| crystal | space group | system | functional | result | experiment |
|---|---|---|---|---|---|
| Sc2CBr2 | P3m1 | - | HSE06 | computed direct band gap 1.96 eV | - |
| Cu2O containing 10^18.5 N atoms/cm³, grown at 600 °C and anion richness 1 (0 = anion-poor, 1 = anion-rich) | - | - | r²SCAN | log10 of the hole concentration in cm⁻³ 19.15; solid solubility as log10(atoms/cm³) 15.30; dopant chemical potential relative to saturation 0.555 eV | - |
| Rb2SiS3 | C2/m | - | r²SCAN+rVV10 | mean atomic volume 29.0 Å^3/atom | volume = 29.48 Å³/atom (296 K, diffraction) |
| U4Ir8Si8H | Fmm2, orthorhombic | spin-restricted | r2SCAN | mean atomic volume 15.4 Å^3/atom | - |